Relaxed structures from a DFT study of Nb on Zn's site in ZnSe (F-43m)

They can include metastable forms and reference structures, such as a clean host or a free molecule. Learned potentials proposed many of the starting structures, and made any amorphous part.

A periodic cell (NbSe27Zn26, charge +3), relaxed in r2SCAN:
54
Lattice="-8.4998 0 8.4998 0 8.4998 8.4998 -8.4998 8.4998 0" pbc="T T T"
Zn -2.936 2.941 0.121
Zn -5.584 5.592 0.093
Zn -5.66 2.85 2.842
Zn -2.847 5.664 2.847
Zn -2.922 0.115 2.924
Zn -0.114 2.934 2.929
Zn -8.402 5.585 2.921
Zn -5.584 8.414 2.914
Se -4.247 4.243 4.252
Se -7.086 7.09 4.274
Se -9.903 9.907 4.281
Zn -5.574 0.117 5.573
Zn -8.39 2.926 5.578
Zn -0.096 5.59 5.582
Zn -2.923 8.407 5.577
Zn -2.838 2.85 5.661
Zn -11.309 5.699 5.688
Zn -5.653 5.662 5.652
Zn -8.495 8.5 5.704
Zn -5.696 11.318 5.692
Se -7.092 4.277 7.091
Se -9.911 7.087 7.088
Se -4.273 7.09 7.088
Se -12.718 9.905 7.094
Se -7.087 9.912 7.088
Se -9.905 12.725 7.093
Zn -5.572 2.933 8.382
Zn -2.916 5.59 8.402
Zn -8.499 5.711 8.499
Zn -11.296 8.5 8.504
Zn -5.705 8.501 8.495
Zn -8.5 11.3 8.5
Nb -8.485 16.923 8.509
Se -9.906 4.277 9.909
Se -12.726 7.09 9.913
Se -7.086 7.087 9.912
Se -15.624 9.899 9.867
Se -9.912 9.912 9.912
Se -4.28 9.905 9.907
Se -12.751 12.747 9.939
Se -7.09 12.724 9.908
Se -9.95 15.579 9.94
Zn -5.69 5.697 11.308
Zn -8.504 8.5 11.294
Zn -11.307 11.318 11.303
Se -9.911 7.09 12.727
Se -7.094 9.906 12.721
Se -12.75 9.955 12.75
Se -15.558 12.748 12.748
Se -12.749 15.564 12.749
Se -9.942 12.743 12.755
Se -12.748 12.747 15.555
Se -15.554 15.579 15.554
Se -9.856 9.876 15.651

A periodic cell (NbSe27Zn26, charge +1, atomic moments summing to 1.5 μB), relaxed in r2SCAN with forces of up to 0.26 eV/Å left:
54
Lattice="-8.4998 0 8.4998 0 8.4998 8.4998 -8.4998 8.4998 0" pbc="T T T"
Zn -2.867 2.878 0.041
Zn -5.613 5.623 0.038
Zn -5.665 2.845 2.837
Zn -2.838 5.672 2.839
Zn -2.88 0.046 2.878
Zn -0.04 2.88 2.868
Zn -8.463 5.622 2.887
Zn -5.623 8.477 2.876
Se -4.25 4.249 4.25
Se -7.082 7.086 4.257
Se -9.914 9.915 4.258
Zn -5.621 0.047 5.62
Zn -8.46 2.878 5.632
Zn -0.038 5.624 5.614
Zn -2.873 8.476 5.627
Zn -2.836 2.845 5.662
Zn -11.324 5.682 5.675
Zn -5.662 5.672 5.66
Zn -8.501 8.508 5.676
Zn -5.676 11.332 5.676
Se -7.082 4.263 7.083
Se -9.916 7.084 7.084
Se -4.258 7.086 7.082
Se -12.74 9.916 7.084
Se -7.083 9.915 7.085
Se -9.914 12.743 7.085
Zn -5.63 2.881 8.457
Zn -2.887 5.625 8.46
Zn -8.5 5.688 8.499
Zn -11.323 8.508 8.499
Zn -5.678 8.508 8.5
Zn -8.5 11.331 8.5
Nb -8.493 16.947 8.506
Se -9.916 4.264 9.917
Se -12.74 7.085 9.918
Se -7.083 7.084 9.917
Se -9.915 9.915 9.916
Se -4.259 9.916 9.917
Se -12.754 12.741 9.928
Se -7.084 12.743 9.916
Se -15.533 9.971 9.963
Se -9.994 15.504 9.993
Zn -5.676 5.681 11.323
Zn -8.499 8.508 11.322
Zn -11.324 11.332 11.323
Se -9.916 7.086 12.743
Se -7.084 9.916 12.742
Se -15.57 12.741 12.745
Se -12.747 9.936 12.752
Se -9.93 12.739 12.758
Se -12.749 15.572 12.75
Se -9.958 9.964 15.543
Se -15.504 15.504 15.507
Se -12.741 12.74 15.572

A periodic cell (NbSe27Zn26, charge -1), relaxed in r2SCAN with forces of up to 0.20 eV/Å left:
54
Lattice="-8.4998 0 8.4998 0 8.4998 8.4998 -8.4998 8.4998 0" pbc="T T T"
Se -4.242 4.236 4.245
Se -7.073 7.068 4.246
Se -9.917 9.903 4.234
Zn -8.498 8.502 5.646
Zn -5.657 5.669 5.665
Zn -11.328 11.315 5.662
Se -7.069 4.242 7.072
Se -9.908 7.075 7.08
Se -4.235 7.069 7.079
Se -12.753 9.9 7.068
Se -7.075 9.902 7.079
Se -9.914 12.733 7.071
Nb -8.488 0.032 8.477
Zn -8.493 5.655 8.494
Zn -11.341 8.501 8.489
Zn -5.643 8.501 8.497
Zn -14.143 11.338 8.51
Zn -8.493 11.346 8.493
Zn -11.318 14.151 8.522
Se -9.914 4.244 9.917
Se -12.743 7.068 9.91
Se -7.077 7.077 9.91
Se -9.908 9.903 9.91
Se -4.228 9.9 9.919
Se -12.743 12.746 9.917
Se -7.067 12.729 9.918
Se -9.901 15.536 9.914
Se -15.515 9.96 9.969
Zn -11.325 5.669 11.327
Zn -5.656 5.672 11.33
Zn -14.14 8.497 11.347
Zn -8.491 8.502 11.341
Zn -16.976 11.338 11.341
Zn -11.325 11.341 11.319
Zn -5.657 11.311 11.328
Zn -8.511 14.15 11.328
Zn -11.307 16.939 11.313
Se -9.907 7.067 12.747
Se -12.747 9.94 12.74
Se -15.566 12.746 12.741
Se -9.925 12.748 12.742
Se -12.74 15.586 12.741
Se -7.064 9.899 12.755
Zn -11.352 8.498 14.132
Zn -8.5 11.348 14.134
Zn -14.167 11.342 14.164
Zn -16.97 14.148 14.162
Zn -11.333 14.172 14.157
Zn -14.168 16.94 14.171
Se -9.975 9.974 15.498
Se -12.743 12.746 15.567
Se -15.563 15.527 15.566
Zn -11.341 11.342 16.979
Zn -14.162 14.147 16.976

A periodic cell (NbSe27Zn26, atomic moments summing to 2.1 μB), relaxed in r2SCAN:
54
Lattice="-8.4998 0 8.4998 0 8.4998 8.4998 -8.4998 8.4998 0" pbc="T T T"
Zn -5.658 5.669 0.013
Zn -2.821 5.646 2.827
Zn -8.486 5.667 2.846
Zn -11.333 8.492 2.843
Zn -5.617 8.46 2.884
Zn -8.479 11.337 2.863
Se -4.247 4.236 4.253
Se -7.074 7.065 4.269
Se -9.913 9.909 4.254
Zn -2.893 8.441 5.604
Zn -5.67 5.647 5.68
Zn -11.331 5.674 5.668
Zn -14.159 8.493 5.667
Zn -8.496 8.503 5.668
Zn -11.328 11.336 5.672
Se -7.083 4.218 7.098
Se -9.913 7.077 7.087
Se -4.256 7.062 7.091
Se -12.748 9.909 7.086
Se -7.082 9.916 7.086
Se -9.913 12.753 7.086
Nb -8.57 0.157 8.433
Zn -8.5 5.664 8.499
Zn -11.333 8.503 8.504
Zn -5.667 8.506 8.498
Zn -14.14 11.336 8.521
Zn -8.498 11.346 8.501
Zn -2.88 11.37 8.503
Zn -11.328 14.172 8.511
Se -9.901 4.217 9.916
Se -12.732 7.065 9.925
Se -7.083 7.077 9.915
Se -9.914 9.916 9.917
Se -4.243 9.905 9.92
Se -7.077 12.746 9.923
Se -12.74 12.754 9.923
Se -15.477 9.926 10.025
Se -9.918 15.555 9.952
Zn -5.667 5.674 11.332
Zn -8.502 8.506 11.33
Zn -11.331 11.335 11.337
Zn -5.665 11.33 11.332
Se -9.908 7.061 12.741
Se -12.75 9.923 12.749
Se -9.923 12.764 12.737
Se -7.078 9.905 12.753
Se -15.574 12.755 12.76
Se -12.749 15.585 12.751
Zn -8.492 11.371 14.116
Zn -14.162 11.335 14.168
Zn -16.99 14.173 14.169
Se -10.098 10.031 15.395
Se -12.763 12.765 15.578
Se -15.551 15.558 15.581

A periodic cell (NbSe27Zn26, charge +2, atomic moments summing to 0.8 μB), relaxed in r2SCAN with forces of up to 0.11 eV/Å left:
54
Lattice="-8.4998 0 8.4998 0 8.4998 8.4998 -8.4998 8.4998 0" pbc="T T T"
Zn -2.878 2.887 0.077
Zn -5.592 5.605 0.069
Zn -5.671 2.852 2.844
Zn -2.839 5.668 2.848
Zn -2.898 0.082 2.897
Zn -0.076 2.907 2.9
Zn -8.442 5.618 2.89
Zn -5.612 8.449 2.887
Se -4.248 4.247 4.251
Se -7.089 7.09 4.259
Se -9.904 9.91 4.266
Zn -5.603 0.081 5.604
Zn -8.426 2.905 5.601
Zn -0.061 5.617 5.607
Zn -5.662 5.666 5.65
Zn -2.887 8.446 5.614
Zn -2.828 2.851 5.656
Zn -11.32 5.689 5.686
Zn -8.496 8.503 5.692
Zn -5.678 11.322 5.69
Se -7.091 4.271 7.083
Se -9.913 7.087 7.086
Se -4.272 7.087 7.079
Se -12.726 9.917 7.083
Se -7.084 9.914 7.088
Se -9.905 12.739 7.088
Zn -5.622 2.889 8.424
Zn -2.906 5.608 8.428
Zn -8.5 5.699 8.499
Zn -11.313 8.505 8.499
Zn -5.687 8.506 8.5
Zn -8.499 11.317 8.5
Nb -8.489 16.922 8.51
Se -9.908 4.271 9.917
Se -12.728 7.087 9.921
Se -7.084 7.087 9.914
Se -15.579 9.915 9.893
Se -9.913 9.914 9.912
Se -4.273 9.917 9.918
Se -12.761 12.739 9.924
Se -7.091 12.739 9.914
Se -9.997 15.56 9.929
Zn -5.68 5.689 11.312
Zn -8.503 8.504 11.306
Zn -11.322 11.323 11.308
Se -9.91 7.091 12.74
Se -7.094 9.911 12.734
Se -9.941 12.746 12.748
Se -12.747 9.942 12.751
Se -15.558 12.746 12.752
Se -12.749 15.572 12.751
Se -9.911 9.899 15.624
Se -12.734 12.736 15.574
Se -15.507 15.554 15.569

A periodic cell (NbSe27Zn26, atomic moments summing to 2.1 μB), relaxed in r2SCAN:
54
Lattice="-8.4998 0 8.4998 0 8.4998 8.4998 -8.4998 8.4998 0" pbc="T T T"
Zn -5.622 2.829 2.835
Zn -11.383 8.512 2.924
Zn -8.394 5.564 2.951
Se -4.212 4.242 4.258
Se -7.043 7.082 4.277
Se -9.884 9.9 4.255
Zn -8.448 2.824 5.693
Zn -11.31 5.661 5.685
Zn -5.624 5.668 5.678
Zn -14.166 8.512 5.7
Zn -8.48 8.495 5.689
Zn -11.299 11.328 5.67
Se -7.043 4.25 7.092
Se -9.893 7.073 7.101
Se -4.215 7.082 7.095
Se -12.72 9.91 7.089
Se -7.057 9.906 7.103
Se -9.886 12.737 7.09
Zn -11.291 2.838 8.49
Zn -14.143 5.684 8.493
Zn -8.467 5.664 8.508
Zn -11.312 8.504 8.511
Zn -5.641 8.496 8.519
Zn -14.166 11.304 8.497
Zn -8.479 11.329 8.52
Zn -11.4 14.068 8.471
Nb -8.743 16.728 8.751
Se -9.891 4.246 9.925
Se -12.732 7.084 9.927
Se -7.056 7.073 9.934
Se -15.58 9.903 9.896
Se -9.892 9.909 9.935
Se -4.205 9.903 9.921
Se -12.781 12.683 9.937
Se -7.04 12.734 9.923
Se -10.15 15.246 10.227
Zn -11.309 5.678 11.335
Zn -14.152 8.524 11.332
Zn -8.468 8.505 11.349
Zn -16.97 11.33 11.325
Zn -11.308 11.331 11.356
Zn -14.155 14.155 11.352
Se -9.892 7.08 12.76
Se -12.734 9.909 12.767
Se -7.044 9.916 12.755
Se -15.575 12.728 12.766
Se -9.893 12.692 12.816
Se -12.777 15.565 12.813
Zn -11.294 8.524 14.173
Zn -14.147 11.335 14.181
Zn -16.966 14.175 14.17
Se -9.864 9.926 15.584
Se -12.731 12.737 15.602
Se -15.57 15.595 15.596

A periodic cell (NbSe64Zn63, charge +3), relaxed in r2SCAN with forces of up to 0.19 eV/Å left:
128
Lattice="-11.333 0 11.333 0 11.333 11.333 -11.333 11.333 0" pbc="T T T"
Zn -5.668 5.672 0.021
Zn -2.954 2.958 0.121
Zn -8.39 8.396 0.108
Zn -2.944 0.115 2.944
Zn -5.692 2.861 2.856
Zn -0.116 2.954 2.949
Zn -8.478 5.649 2.855
Zn -2.857 5.698 2.856
Zn -11.226 8.395 2.943
Zn -5.644 8.482 2.855
Zn -8.391 11.228 2.942
Se -4.251 4.254 4.251
Se -7.081 7.084 4.252
Se -9.918 9.921 4.281
Se -12.746 12.749 4.282
Zn -8.477 2.861 5.641
Zn -2.856 8.482 5.642
Zn -5.666 0.024 5.666
Zn -2.856 2.861 5.691
Zn -11.312 5.672 5.665
Zn -5.667 5.671 5.666
Zn -0.021 5.672 5.667
Zn -14.162 8.509 5.691
Zn -8.478 8.483 5.69
Zn -11.331 11.337 5.718
Zn -5.668 11.316 5.665
Zn -8.505 14.166 5.691
Se -7.082 4.254 7.082
Se -9.919 7.088 7.085
Se -4.252 7.084 7.081
Se -12.752 9.917 7.092
Se -7.086 9.921 7.086
Se -15.581 12.749 7.085
Se -9.914 12.755 7.094
Se -12.747 15.583 7.086
Zn -8.388 0.115 8.388
Zn -11.217 2.953 8.384
Zn -0.108 8.395 8.389
Zn -2.946 11.226 8.387
Zn -5.642 2.861 8.477
Zn -2.855 5.649 8.478
Zn -14.162 5.696 8.504
Zn -8.477 5.697 8.477
Zn -16.976 8.509 8.504
Zn -11.326 8.512 8.505
Zn -5.691 8.482 8.477
Zn -14.16 11.346 8.506
Zn -8.507 11.33 8.506
Zn -11.34 14.165 8.507
Zn -5.692 14.166 8.504
Zn -8.505 16.982 8.504
Se -9.92 4.284 9.92
Se -12.753 7.097 9.913
Se -7.085 7.087 9.92
Se -15.574 9.917 9.914
Se -9.918 9.92 9.918
Se -4.281 9.922 9.918
Se -18.385 12.749 9.92
Se -12.748 12.751 9.918
Se -7.095 12.756 9.913
Se -15.58 15.583 9.919
Se -9.914 15.578 9.914
Se -12.747 18.388 9.919
Zn -8.385 2.953 11.218
Zn -2.944 8.395 11.224
Zn -11.333 5.728 11.332
Zn -5.666 5.672 11.312
Zn -14.162 8.513 11.34
Zn -8.505 8.512 11.326
Zn -16.948 11.338 11.335
Zn -11.333 11.337 11.333
Zn -5.72 11.338 11.33
Zn -14.159 14.165 11.325
Zn -8.508 14.166 11.34
Zn -11.333 16.955 11.333
Nb -11.33 22.644 11.336
Se -12.745 4.285 12.747
Se -15.581 7.088 12.746
Se -18.385 9.921 12.748
Se -12.748 9.92 12.748
Se -21.27 12.74 12.727
Se -4.282 12.748 12.747
Se -9.918 12.751 12.748
Se -7.086 15.583 12.747
Se -9.919 18.388 12.748
Se -9.913 7.097 12.752
Se -7.092 9.917 12.752
Se -15.572 12.756 12.753
Se -18.408 15.593 12.765
Se -12.752 15.577 12.752
Se -15.59 18.411 12.764
Se -12.76 21.251 12.754
Zn -8.504 5.696 14.161
Zn -11.34 8.513 14.16
Zn -5.69 8.509 14.162
Zn -14.161 11.331 14.159
Zn -8.506 11.346 14.159
Zn -16.976 14.166 14.161
Zn -11.326 14.166 14.158
Zn -14.162 16.982 14.162
Se -12.746 7.088 15.581
Se -15.581 9.921 15.58
Se -9.914 9.918 15.574
Se -7.085 12.749 15.582
Se -18.41 12.767 15.589
Se -12.753 12.756 15.572
Se -21.234 15.593 15.591
Se -15.584 15.587 15.585
Se -9.919 15.583 15.58
Se -18.414 18.416 15.585
Se -12.764 18.411 15.591
Se -15.59 21.237 15.591
Zn -11.336 11.338 16.946
Zn -8.504 8.509 16.975
Zn -14.162 14.166 16.975
Zn -17 17.004 17
Se -12.749 9.922 18.385
Se -9.92 12.749 18.384
Se -15.59 12.767 18.409
Se -18.415 15.587 18.415
Se -12.765 15.592 18.409
Se -21.234 18.412 18.408
Se -15.585 18.416 18.414
Se -18.408 21.237 18.408
Se -15.591 15.593 21.234
Se -18.409 18.412 21.235
Se -21.241 21.249 21.242
Se -12.722 12.734 21.282

A periodic cell (NbSe64Zn63, charge +1, atomic moments summing to 1.5 μB), relaxed in r2SCAN:
128
Lattice="-11.333 0 11.333 0 11.333 11.333 -11.333 11.333 0" pbc="T T T"
Zn -2.878 2.88 0.034
Zn -5.663 5.663 0.009
Zn -8.447 8.448 0.034
Zn -5.677 2.844 2.843
Zn -8.49 5.656 2.843
Zn -2.842 5.679 2.842
Zn -5.655 8.492 2.843
Zn -2.884 0.034 2.884
Zn -0.034 2.881 2.879
Zn -11.3 8.448 2.886
Zn -8.451 11.301 2.882
Se -4.25 4.25 4.25
Se -7.082 7.082 4.251
Se -9.916 9.914 4.261
Se -12.75 12.748 4.261
Zn -5.666 0.008 5.666
Zn -8.49 2.844 5.656
Zn -2.843 2.844 5.676
Zn -11.324 5.664 5.67
Zn -5.667 5.668 5.666
Zn -0.009 5.664 5.663
Zn -14.163 8.502 5.679
Zn -8.491 8.492 5.677
Zn -2.842 8.492 5.656
Zn -11.334 11.334 5.687
Zn -5.666 11.325 5.667
Zn -8.502 14.164 5.677
Se -7.082 4.25 7.083
Se -9.918 7.083 7.085
Se -4.25 7.082 7.082
Se -12.75 9.915 7.087
Se -7.085 9.917 7.085
Se -15.582 12.746 7.083
Se -9.916 12.749 7.087
Se -12.748 15.58 7.084
Zn -8.448 0.034 8.449
Zn -0.033 8.448 8.448
Zn -5.656 2.844 8.489
Zn -11.299 2.88 8.454
Zn -14.164 5.678 8.503
Zn -8.491 5.679 8.49
Zn -2.843 5.657 8.489
Zn -16.987 8.502 8.503
Zn -11.331 8.505 8.503
Zn -5.677 8.492 8.49
Zn -14.164 11.338 8.502
Zn -8.504 11.332 8.503
Zn -2.88 11.301 8.453
Zn -11.337 14.164 8.503
Zn -5.677 14.165 8.502
Zn -8.502 16.988 8.502
Se -9.916 4.261 9.917
Se -12.75 7.086 9.916
Se -7.084 7.083 9.919
Se -15.579 9.915 9.916
Se -9.917 9.916 9.917
Se -4.261 9.914 9.917
Se -18.404 12.748 9.916
Se -12.749 12.748 9.917
Se -7.087 12.749 9.916
Se -15.582 15.58 9.918
Se -9.916 15.577 9.917
Se -12.75 18.403 9.916
Zn -8.453 2.881 11.298
Zn -11.333 5.69 11.333
Zn -5.669 5.665 11.324
Zn -2.885 8.448 11.299
Zn -14.163 8.505 11.336
Zn -8.503 8.505 11.33
Zn -16.979 11.334 11.332
Zn -11.333 11.335 11.333
Zn -5.688 11.334 11.333
Zn -14.163 14.164 11.329
Zn -8.503 14.164 11.336
Zn -11.333 16.98 11.333
Nb -11.33 22.646 11.336
Se -12.749 4.26 12.75
Se -15.581 7.083 12.748
Se -12.749 9.916 12.749
Se -15.579 12.749 12.75
Se -9.917 12.748 12.749
Se -12.749 15.577 12.75
Se -7.083 15.58 12.749
Se -9.915 7.087 12.751
Se -18.404 9.914 12.75
Se -7.087 9.915 12.75
Se -4.261 12.748 12.751
Se -21.2 12.796 12.798
Se -18.41 15.586 12.758
Se -15.592 18.403 12.758
Se -9.915 18.403 12.751
Se -12.806 21.19 12.806
Zn -8.502 5.678 14.163
Zn -11.336 8.505 14.163
Zn -5.679 8.502 14.163
Zn -14.162 11.332 14.162
Zn -8.503 11.338 14.163
Zn -16.988 14.165 14.164
Zn -11.33 14.164 14.163
Zn -14.164 16.988 14.164
Se -12.747 7.083 15.582
Se -15.58 9.917 15.581
Se -9.916 9.915 15.579
Se -12.749 12.749 15.579
Se -7.083 12.746 15.583
Se -18.408 12.756 15.59
Se -21.24 15.586 15.589
Se -15.583 15.581 15.584
Se -9.918 15.58 15.582
Se -18.416 18.413 15.583
Se -12.757 18.403 15.594
Se -15.591 21.238 15.592
Zn -8.503 8.502 16.987
Zn -11.333 11.334 16.979
Zn -14.164 14.165 16.989
Zn -17 17.001 16.999
Se -12.749 9.914 18.405
Se -9.915 12.748 18.405
Se -15.589 12.757 18.41
Se -18.415 15.581 18.416
Se -12.758 15.585 18.412
Se -21.241 18.403 18.407
Se -15.582 18.413 18.417
Se -18.407 21.238 18.408
Se -12.795 12.793 21.204
Se -15.587 15.585 21.241
Se -18.405 18.403 21.242
Se -21.192 21.19 21.194

A periodic cell (NbSe64Zn63, atomic moments summing to 2.1 μB), relaxed in r2SCAN:
128
Lattice="-11.333 0 11.333 0 11.333 11.333 -11.333 11.333 0" pbc="T T T"
Zn -2.907 2.898 0.032
Zn -5.687 5.685 0.004
Zn -8.481 8.489 0.022
Zn -2.82 5.646 2.835
Zn -5.649 8.482 2.84
Zn -14.154 11.313 2.845
Zn -11.3 14.145 2.849
Zn -11.311 8.488 2.853
Zn -8.46 11.306 2.873
Se -4.244 4.238 4.252
Se -7.076 7.07 4.256
Se -9.901 9.901 4.271
Se -12.743 12.743 4.254
Zn -11.329 5.685 5.646
Zn -5.662 5.655 5.671
Zn -14.164 8.501 5.67
Zn -8.493 8.482 5.683
Zn -2.824 8.482 5.667
Zn -16.997 11.333 5.669
Zn -11.327 11.326 5.668
Zn -5.683 11.319 5.65
Zn -14.159 14.16 5.67
Zn -8.498 14.165 5.674
Zn -11.329 16.997 5.673
Se -7.081 4.238 7.089
Se -9.911 7.067 7.096
Se -4.245 7.072 7.088
Se -12.745 9.911 7.088
Se -7.076 9.903 7.094
Se -15.58 12.747 7.086
Se -9.915 12.745 7.087
Se -12.748 15.581 7.086
Zn -11.298 2.899 8.424
Zn -2.922 11.275 8.411
Zn -8.497 5.647 8.512
Zn -14.166 5.674 8.5
Zn -16.996 8.501 8.502
Zn -11.33 8.493 8.502
Zn -5.665 8.482 8.509
Zn -19.822 11.314 8.512
Zn -14.164 11.329 8.502
Zn -8.497 11.328 8.501
Zn -16.996 14.16 8.507
Zn -11.331 14.165 8.502
Zn -5.674 14.167 8.499
Zn -14.157 16.999 8.508
Zn -8.502 17.003 8.504
Se -9.908 4.225 9.934
Se -12.743 7.073 9.923
Se -7.085 7.071 9.922
Se -15.579 9.912 9.921
Se -9.915 9.911 9.919
Se -4.25 9.9 9.927
Se -18.413 12.743 9.923
Se -12.749 12.747 9.917
Se -7.081 12.745 9.92
Se -15.58 15.581 9.918
Se -9.917 15.584 9.919
Se -12.745 18.421 9.921
Zn -11.331 5.652 11.335
Zn -14.164 8.493 11.335
Zn -8.5 8.495 11.334
Zn -16.998 11.326 11.339
Zn -11.333 11.331 11.333
Zn -5.666 11.331 11.333
Zn -14.164 14.166 11.335
Zn -8.5 14.167 11.334
Zn -16.993 16.997 11.337
Zn -11.329 17.005 11.336
Zn -19.818 14.145 11.366
Zn -14.15 19.833 11.354
Se -9.918 7.075 12.748
Se -7.083 9.913 12.748
Se -12.747 15.584 12.749
Se -15.582 18.419 12.749
Se -12.732 4.224 12.758
Se -15.569 7.066 12.755
Se -18.395 9.901 12.765
Se -12.747 9.911 12.751
Se -21.206 12.711 12.793
Se -15.579 12.745 12.75
Se -9.915 12.747 12.751
Se -4.243 12.734 12.758
Se -18.411 15.583 12.756
Se -7.078 15.575 12.753
Se -9.908 18.408 12.758
Se -12.723 21.232 12.777
Zn -8.499 5.667 14.167
Zn -11.331 8.495 14.165
Zn -5.667 8.5 14.166
Zn -14.166 11.328 14.168
Zn -8.5 11.329 14.165
Zn -16.992 14.165 14.168
Zn -11.332 14.167 14.165
Zn -5.663 14.157 14.169
Zn -14.162 17.002 14.164
Zn -8.496 16.99 14.169
Se -12.743 7.071 15.581
Se -15.572 9.903 15.589
Se -9.917 9.913 15.582
Se -12.746 12.745 15.585
Se -7.082 12.744 15.583
Se -18.41 12.757 15.589
Se -21.243 15.583 15.588
Se -15.581 15.59 15.579
Se -9.913 15.575 15.587
Se -18.418 18.419 15.581
Se -12.752 18.423 15.579
Se -15.585 21.248 15.586
Zn -8.5 8.5 17
Zn -11.333 11.331 16.999
Zn -14.167 14.167 16.992
Zn -8.497 14.158 17.002
Zn -17 17.003 16.998
Se -12.74 9.9 18.415
Se -9.907 12.734 18.421
Se -15.622 12.754 18.376
Se -18.42 15.59 18.418
Se -12.755 15.619 18.379
Se -21.25 18.419 18.417
Se -15.584 18.42 18.415
Se -18.414 21.249 18.415
Zn -22.646 19.833 19.849
Se -12.993 12.963 21.002
Se -15.62 15.618 21.244
Se -18.42 18.424 21.247
Se -21.224 21.234 21.277
Nb -11.512 11.527 22.49

A periodic cell (NbSe64Zn63, charge +2, atomic moments summing to 0.8 μB), relaxed in r2SCAN:
128
Lattice="-11.333 0 11.333 0 11.333 11.333 -11.333 11.333 0" pbc="T T T"
Zn -5.665 5.667 0.021
Zn -2.902 2.904 0.074
Zn -8.421 8.428 0.07
Zn -8.491 5.659 2.85
Zn -2.915 0.074 2.908
Zn -5.687 2.854 2.854
Zn -0.075 2.914 2.91
Zn -2.845 5.686 2.852
Zn -11.269 8.429 2.904
Zn -5.65 8.487 2.852
Zn -8.43 11.271 2.901
Se -4.25 4.253 4.253
Se -7.084 7.083 4.252
Se -9.924 9.921 4.26
Se -12.745 12.746 4.264
Zn -5.668 0.019 5.667
Zn -8.492 2.851 5.656
Zn -2.843 2.85 5.676
Zn -11.322 5.67 5.664
Zn -5.668 5.67 5.666
Zn -0.013 5.669 5.668
Zn -14.166 8.508 5.681
Zn -8.493 8.491 5.674
Zn -2.843 8.491 5.658
Zn -11.333 11.335 5.699
Zn -5.668 11.317 5.666
Zn -8.5 14.162 5.682
Se -7.084 4.253 7.08
Se -9.921 7.086 7.08
Se -4.251 7.083 7.081
Se -12.753 9.917 7.087
Se -7.09 9.915 7.08
Se -15.58 12.753 7.079
Se -9.916 12.752 7.088
Se -12.749 15.582 7.082
Zn -8.423 0.074 8.426
Zn -11.261 2.914 8.422
Zn -0.069 8.429 8.428
Zn -2.906 11.271 8.432
Zn -5.649 2.854 8.479
Zn -14.168 5.684 8.507
Zn -8.491 5.686 8.48
Zn -2.844 5.658 8.483
Zn -16.982 8.504 8.504
Zn -11.331 8.507 8.502
Zn -5.687 8.487 8.48
Zn -14.165 11.343 8.502
Zn -8.504 11.331 8.503
Zn -11.338 14.167 8.503
Zn -5.681 14.167 8.505
Zn -8.499 16.986 8.508
Se -9.922 4.271 9.914
Se -12.753 7.089 9.915
Se -7.088 7.083 9.912
Se -15.578 9.917 9.915
Se -9.918 9.917 9.915
Se -4.276 9.916 9.912
Se -18.392 12.753 9.914
Se -12.75 12.751 9.916
Se -7.09 12.752 9.915
Se -15.581 15.585 9.911
Se -9.916 15.579 9.916
Se -12.747 18.4 9.918
Zn -8.433 2.907 11.259
Zn -11.334 5.704 11.333
Zn -5.67 5.668 11.313
Zn -2.916 8.428 11.261
Zn -14.165 8.507 11.338
Zn -8.504 8.507 11.327
Zn -16.969 11.336 11.333
Zn -11.334 11.336 11.333
Zn -5.7 11.336 11.332
Zn -14.165 14.167 11.325
Zn -8.504 14.167 11.34
Zn -11.334 16.97 11.333
Nb -11.331 22.64 11.337
Se -21.217 12.76 12.74
Se -12.753 15.579 12.75
Se -9.921 18.401 12.749
Se -12.747 4.271 12.751
Se -15.58 7.084 12.754
Se -9.915 7.089 12.751
Se -18.393 9.916 12.754
Se -12.75 9.917 12.75
Se -7.09 9.916 12.751
Se -15.578 12.752 12.751
Se -9.917 12.751 12.75
Se -4.277 12.753 12.753
Se -18.411 15.588 12.752
Se -7.088 15.585 12.755
Se -15.597 18.407 12.755
Se -12.812 21.233 12.754
Zn -8.501 5.684 14.159
Zn -11.338 8.507 14.164
Zn -5.687 8.503 14.162
Zn -14.165 11.331 14.162
Zn -8.503 11.343 14.164
Zn -16.987 14.167 14.161
Zn -11.33 14.167 14.162
Zn -14.169 16.986 14.158
Se -12.747 7.086 15.587
Se -15.578 9.915 15.586
Se -9.915 9.916 15.579
Se -18.409 12.757 15.588
Se -12.752 12.752 15.578
Se -7.088 12.752 15.587
Se -21.237 15.586 15.588
Se -15.585 15.583 15.583
Se -9.919 15.582 15.583
Se -18.418 18.414 15.586
Se -12.764 18.413 15.584
Se -15.594 21.241 15.589
Zn -8.502 8.508 16.985
Zn -11.335 11.335 16.966
Zn -14.168 14.162 16.984
Zn -17 17.001 17
Se -12.745 9.922 18.405
Se -9.924 12.747 18.402
Se -15.592 12.757 18.412
Se -18.416 15.584 18.416
Se -12.764 15.587 18.412
Se -21.237 18.413 18.416
Se -15.583 18.414 18.415
Se -18.408 21.241 18.411
Se -15.59 15.588 21.248
Se -18.404 18.407 21.245
Se -21.192 21.232 21.245
Se -12.781 12.754 21.265
